Crystal & Space group & Case & Method & Remark & Result & experiment \\
\hline
hexagonal europium(III) chloride & P6_3/m & - & HSE & - & total magnetic moment per atom 1.5 μB per atom & - \\
Si5Ge6C & P3m1 & +1.5% uniaxial strain along [0001] & SOGGA & - & volume 20 Å³ per atom & - \\
NdAs2O4Cl & P4/mmm & - & HSE & doubtful & calculated bandgap 1.1 eV & - \\
trigonal Ni2RhCo3 & P3m1 & - & N12 & - & total magnetic moment per atom 1.1 μB per atom & - \\
monoclinic C2H7NS & Cc & - & B1WC & - & calculated bandgap 4.9 eV & - \\
orthorhombic lithium oxide & Pnma & at 4 GPa & MVS & - & hole eff. mass (directional harmonic avg.) 1.557 m_0 & - \\
CoCN2 & P63/mmc & - & PBEsol+DMFT & - & calculated bandgap 0.0 eV & - \\
MnCo3 & P4/mmm & - & vdW-DF2 & - & total magnetic moment per atom 1.9 μB per atom & Co0.75Mn0.25 (alloy, Fm-3m): saturation moment per atom = 0.5 μB (magnetisation) \\
orthorhombic CrZn2S4 & Fmm2 & - & rev-vdW-DF2 & - & calculated bandgap 0.5 eV & - \\
monoclinic Ga4CaO7 & C2/c & - & r²SCAN & - & volume 14 Å³ per atom & volume = 13.36 Å³/atom (diffraction) \\
Mo2GaC MAX phase & P63/mmc & +1.5% uniaxial strain along [11-20] & r²SCAN+rVV10 & - & near-Fermi-level density of states (DOS, window half-width ≈ 0.2 eV) 0.540 states/eV per atom & - \\
orthorhombic CoSbTe & Pmn2_1 & on the lattice of IrSbTe & HSE & - & calculated bandgap 0.0 eV & - \\